DFT results

According to r2SCAN+rVV10, Pa2Mo (I4/mcm, No. 140) has a volume of 21.7 Å³/atom.
According to r2SCAN+rVV10, Pd2Pb2Ge (Cmc21) has a volume of 21.2 Å³/atom.
At the GGA-PBE level, La5Tl3 (I4/mcm, No. 140) shows a volume of 33.3 Å³/atom.
According to r2SCAN+rVV10, cubic VN has a volume of 8.9 Å³/atom. In experiments on VN (Fm-3m), the volume is 8.79 Å³/atom (diffraction).